Task: estimate the DFT (PBE) result for rhombohedral C4Fe3Ru (R3) (remark: doubtful: the gap is so narrow that the bands may be inverted).
Answer: hole eff. mass (directional harmonic avg.) 1.526 m₀

Task: estimate the r2SCAN meta-GGA result for pyrargyrite (Ag3SbS3) (R3c) (remark: without LO-TO splitting).
Answer: highest optical phonon frequency at Γ 335 1/cm
Experimentally, Ag3SbS3 (R3c) has a highest zone-centre phonon of 322 cm⁻¹ (powder, 77 K, infrared absorption).

Task: estimate the DFT (PBEsol) result for CaMg2Bi2 (P-3m1) (+1% biaxial strain in the (0001) plane).
Answer: strain perpendicular to the (0001) plane -0.683 %

Task: estimate the DFT (PBEsol) result for monoclinic AlGa5P6 (Cm) ((001) biaxial strain, ε∥ = +4.5%, ε⊥ = 0).
Answer: CBM effective mass 0.12 m₀

Task: estimate the DFT-LDA result for orthorhombic Pt3Si2Zn3 (Pmmm).
Answer: volume per atom 14 A^3/atom

Q: What does HSE06@PBE give for monoclinic Ge3N8Si3 (Pm) ([100]–[010] shear strain: +4.5%)?
A: The calculated minimum direct band gap is 4.642 eV.

Task: estimate the DFT (PBEsol) result for rhombohedral InN4Sc3 (R-3m).
Answer: CBM effective mass 0.41 m₀

Task: estimate the PET-MAD-S 1.6 (machine-learned potential) result for monoclinic C8Si7Sn (Pm).
Answer: bulk modulus B0 202 GPa

Q: What does SevenNet-0 (machine-learned potential) give for Cd3AsSb (Pm-3m)?
A: The volume per atom is 29 A^3/atom.

Task: estimate the DFT (PBE) result for a sheet of MoS3 (molybdenum trisulfide).
Answer: electron affinity χ 5.1 eV

Q: What does rSCAN give for Nb2VN3 (Immm)?
A: The N(E) within ~0.2 eV of EF is 0.426 states/eV per atom, the spin polarisation of the electronic states near the Fermi level is 28.06 % and the maximum spin magnetic moment on a single atom is 1.787 μ_B.

Task: estimate the DFT (PBE) result for TaSiC2 (P3m1).
Answer: N(E) within ~0.2 eV of EF 0.204 states/eV per atom